Compound & Symmetry & System & Theory & Remark & Result & measured \\
\hline
hexagonal Ga$_{2}$FeZr$_{6}$ & P-62m, no. 189 & neutral Ga vacancy defect (Vac$_\text{Ga}$), 27-atom simulation cell & HSE06 hybrid DFT & - & density of electronic states g(E) within roughly 0.4 eV on either side of the Fermi level 0.857 states/eV per atom & - \\
monoclinic Y$_{2}$AsTe & C2/m, no. 12 & - & rMS-RPBEl & - & density of electronic states g(E) within roughly 0.4 eV on either side of the Fermi level 0.362 states/eV per atom & - \\
ZrTa5Al2C4 & P-3m1 & Nb substituting for Ta (site 3 of 3), 1 in 20 & DFT (PBEsol) & - & density of electronic states g(E) within roughly 0.4 eV on either side of the Fermi level 0.262 states/eV per atom & - \\
orthorhombic Zn$_{3}$AuBa$_{2}$ & Fmmm, no. 69 & Cu replacing Au (Cu$_\text{Au}$), 1/4 substitution & HSE06 hybrid DFT & doubtful: it relaxed to a cell whose proportions differ from the given one's by over 8% & density of electronic states g(E) within roughly 0.4 eV on either side of the Fermi level 0.613 states/eV per atom & - \\
cubic Ir$_{7}$Ru & Fm-3m, no. 225 & - & OFR2 & - & density of electronic states g(E) within roughly 0.4 eV on either side of the Fermi level 0.953 states/eV per atom & - \\
rhombohedral NbTiC & R3m, no. 160 & neutral Ti vacancy defect (Vac$_\text{Ti}$) (site 1 of 2), 24-atom simulation cell & DFT (PBEsol) & - & density of electronic states g(E) within roughly 0.4 eV on either side of the Fermi level 0.599 states/eV per atom & - \\
monoclinic WNbS$_{3}$Te & Pm, no. 6 & neutral S vacancy defect (Vac$_\text{S}$) (site 3 of 3), 36-atom simulation cell & rVV10 & - & density of electronic states g(E) within roughly 0.4 eV on either side of the Fermi level 0.521 states/eV per atom & - \\
tetragonal MnCsAs & P4/nmm, no. 129 & - & SOGGA11 & doubtful: the cell's symmetry or starting geometry may have kept it from a lower structure & density of electronic states g(E) within roughly 0.4 eV on either side of the Fermi level 0.427 states/eV per atom & - \\
Sr2Pd4Ge3Si & P-4m2 & Cu substituting for Pd (site 3 of 3), 1 in 16 & r2SCAN meta-GGA & - & density of electronic states g(E) within roughly 0.4 eV on either side of the Fermi level 0.447 states/eV per atom & - \\
CrCoGe & P63/mmc & - & r2SCAN meta-GGA & - & density of electronic states g(E) within roughly 0.4 eV on either side of the Fermi level 0.567 states/eV per atom; spin polarization P close to the Fermi level 23.83 %; largest atomic spin magnetic moment 2.877 μB & - \\
orthorhombic W$_{3}$TaS$_{6}$Se$_{2}$ & Pmm2, no. 25 & Cl replacing Se (Cl$_\text{Se}$), 1/4 substitution & HSE06+D3(BJ) & - & density of electronic states g(E) within roughly 0.4 eV on either side of the Fermi level 0.117 states/eV per atom & - \\
orthorhombic ZnAg$_{2}$Ni$_{10}$Sb$_{3}$ & Pmm2, no. 25 & dopants on mutually distant sites & DFT-LDA & - & density of electronic states g(E) within roughly 0.4 eV on either side of the Fermi level 0.751 states/eV per atom & - \\
tetragonal Ga$_{8}$RuZr$_{2}$ & P4/mmm, no. 123 & neutral Ru vacancy defect (Vac$_\text{Ru}$), 44-atom simulation cell & SCAN+rVV10 & - & density of electronic states g(E) within roughly 0.4 eV on either side of the Fermi level 0.362 states/eV per atom & - \\
trigonal V$_{2}$MgO$_{4}$ & P3m1, no. 156 & - & DFT (PBEsol) & - & density of electronic states g(E) within roughly 0.4 eV on either side of the Fermi level 0.578 states/eV per atom; spin polarization P close to the Fermi level 72.86 %; largest atomic spin magnetic moment 1.627 μB & V2MgO4 (tetragonally distorted spinel, I-4m2): ordered moment 0.47 μB (for V, neutron diffraction) \\
tetragonal NbScSi & I4/mmm, no. 139 & neutral Si vacancy defect (Vac$_\text{Si}$), 30-atom simulation cell & r2SCAN meta-GGA & - & density of electronic states g(E) within roughly 0.4 eV on either side of the Fermi level 0.837 states/eV per atom & - \\
Zr4O & R-3 & neutral Zr vacancy (14-fold site), 30-atom cell & r2SCAN meta-GGA & - & density of electronic states g(E) within roughly 0.4 eV on either side of the Fermi level 0.709 states/eV per atom & - \\
hexagonal Pd$_{12}$Ca & P6/mmm, no. 191 & Cd replacing Pd (Cd$_\text{Pd}$) (15-fold site), 2.78% Cd doping & HSE06 hybrid DFT & - & density of electronic states g(E) within roughly 0.4 eV on either side of the Fermi level 0.826 states/eV per atom & - \\
tetragonal PdTa & P4/nmm, no. 129 & As replacing Pd (As$_\text{Pd}$), 1/16 substitution & HSE06 hybrid DFT & - & density of electronic states g(E) within roughly 0.4 eV on either side of the Fermi level 0.445 states/eV per atom & - \\
Rh3Sn7 & Im-3m & - & r2SCAN+SOC & - & density of electronic states g(E) within roughly 0.4 eV on either side of the Fermi level 0.354 states/eV per atom & - \\
trigonal SnNb$_{6}$Se$_{8}$ & P-3, no. 147 & - & DFT-LDA & doubtful: the average over energy may be far from the value at the Fermi level itself, and can even change the other way & density of electronic states g(E) within roughly 0.4 eV on either side of the Fermi level 0.394 states/eV per atom & - \\
tetragonal InSc$_{6}$Mg & P4/mmm, no. 123 & - & r2SCAN meta-GGA & - & density of electronic states g(E) within roughly 0.4 eV on either side of the Fermi level 1.405 states/eV per atom & - \\
YGa3 & R-3m & Cd substituting for Ga (12-fold site), 1 in 36 & BEEF-vdW & - & density of electronic states g(E) within roughly 0.4 eV on either side of the Fermi level 0.327 states/eV per atom & - \\
tetragonal Au$_{3}$Nb & P4/mmm, no. 123 & Ag replacing Au (Ag$_\text{Au}$) (next to 8 Au and 4 Nb), 1/24 substitution & r2SCAN-L & - & density of electronic states g(E) within roughly 0.4 eV on either side of the Fermi level 0.547 states/eV per atom & - \\
PtPd8 & I4/mmm & neutral Pd vacancy (next to 10 Pd and 2 Pt), 27-atom cell & HSE12 & - & density of electronic states g(E) within roughly 0.4 eV on either side of the Fermi level 1.069 states/eV per atom & - \\
tetragonal Pd$_{4}$Sr$_{2}$P$_{3}$Sb & P-4m2, no. 115 & Sn replacing Sb (Sn$_\text{Sb}$), 1/4 substitution & HSE06 hybrid DFT & - & density of electronic states g(E) within roughly 0.4 eV on either side of the Fermi level 0.403 states/eV per atom & - \\
hexagonal ordered ScTe$_{0.5}$Se$_{0.5}$ & P-6m2, no. 187 & neutral C interstitial (C$_\text{i}$), 48-atom simulation cell & rVV10 & - & density of electronic states g(E) within roughly 0.4 eV on either side of the Fermi level 0.710 states/eV per atom & - \\
rhombohedral LaB$_{2}$C & R-3m, no. 166 & Y replacing La (Y$_\text{La}$) (3-fold site), 1/6 substitution & r2SCAN meta-GGA & - & density of electronic states g(E) within roughly 0.4 eV on either side of the Fermi level 0.262 states/eV per atom & - \\
cubic CaSr$_{4}$B$_{3}$N$_{6}$ & Im-3m, no. 229 & O replacing N (O$_\text{N}$), 1/12 substitution & r2SCAN meta-GGA & - & density of electronic states g(E) within roughly 0.4 eV on either side of the Fermi level 0.134 states/eV per atom & - \\
tetragonal InPt$_{6}$Sc & P4/mmm, no. 123 & Cd replacing In (Cd$_\text{In}$), 1/4 substitution & MS-PBEl & - & density of electronic states g(E) within roughly 0.4 eV on either side of the Fermi level 0.614 states/eV per atom & - \\
TaSe2 & P-6m2 & Pt substituting for Ta (site 3 of 3), 6.25% Pt & r2SCAN+D3(BJ) & doubtful: the cells may differ in a second way, such as a distortion that only some of them made, so their differences needn't come from the stated change & density of electronic states g(E) within roughly 0.4 eV on either side of the Fermi level 0.496 states/eV per atom & - \\
cubic ordered Na$_{0.625}$Li$_{0.375}$ & Im-3m, no. 229 & Hf replacing Na (Hf$_\text{Na}$) (next to 8 Na), 1/20 substitution & AM05 & - & density of electronic states g(E) within roughly 0.4 eV on either side of the Fermi level 0.585 states/eV per atom & - \\
triclinic Ti$_{13}$La$_{2}$Se$_{12}$ & P1, no. 1 & two dopants in close proximity & optPBE-vdW & doubtful: the cells may differ in a second way, such as a distortion that only some of them made, so their differences needn't come from the stated change & density of electronic states g(E) within roughly 0.4 eV on either side of the Fermi level 0.842 states/eV per atom & - \\